DFT results

1. β-Si3N4 [P63/m], at 3 GPa: DFT (PBE) calculated smallest direct gap 4.497 eV [observed: Si3N4 (cubic spinel, Fd-3m) at ambient pressure: band gap 4.8 eV (powder, soft X-ray absorption and emission spectroscopy)]
2. NiLa<sub>5</sub>Sb<sub>3</sub>O<sub>16</sub> [P-1]: PBE+U volume 14 Å³/atom